DFT results

formula & symmetry & system & functional & remark & result & experiment \\
\hline
Al3Ga4InN8 & P3m1, #156 & Vac(Al)⁰ defect (site 1 of 3), 48-atom cell & PBE0 & doubtful & theoretical largest Eg near the Fermi energy 1.123 eV & - \\
chalcopyrite CdSiP2 & - & Sb(Si) defect, 1 in 8 & DFT-HSE06 & - & theoretical largest Eg near the Fermi energy 1.519 eV; theoretical E_gap (HOMO-LUMO) 0.000 eV & undoped CdSiP2 (I-42d): band gap 2.2 eV \\
ZnCd2S2Te & P3m1, #156 & - & DFT-HSE06 & - & theoretical largest Eg near the Fermi energy 1.263 eV; theoretical E_gap (HOMO-LUMO) 1.263 eV & - \\
MgTe & F-43m, #216 & Sn(Mg) defect, 1 in 27 & BLYP & - & theoretical largest Eg near the Fermi energy 1.430 eV; theoretical E_gap (HOMO-LUMO) 1.430 eV & undoped MgTe (F-43m): band gap 3.6 eV \\